With GGA-PBE, we obtain for ordered Ga0.5Al0.5P0.5Sb0.5 (Pmm2) (remark: without LO-TO splitting) an ω_max(Γ) of 379 cm-1. With MACE-MPA-0 (machine-learned potential), we obtain for ordered Hf0.5Zr0.5SnO4 (C2/m) (remark: without LO-TO splitting) an ω_max(Γ) of 721 cm-1. Calculations on rock-salt InN (Fm-3m) with AM05 (remark: without LO-TO splitting) yield an ω_max(Γ) of 276 cm-1. In experiments on InN (F-43m), the highest zone-centre phonon is 457 cm⁻¹ (film, Raman scattering). With GGA-PBEsol, we obtain for CoAl3 (P4/mmm) (+0.8% biaxial strain in the (001) plane) (remark: without LO-TO splitting) an ω_max(Γ) of 315 cm-1.